Computed values

Task: estimate the optB88-vdW result for Pb2SnSe3 (Cmmm).
Answer: calculated energy band gap 0.00 eV
When Pb2SnSe3 (alloy, Fm-3m) is measured, the band gap is 0.1 eV (film, doped, 2 K, infrared Landau-level magneto-spectroscopy).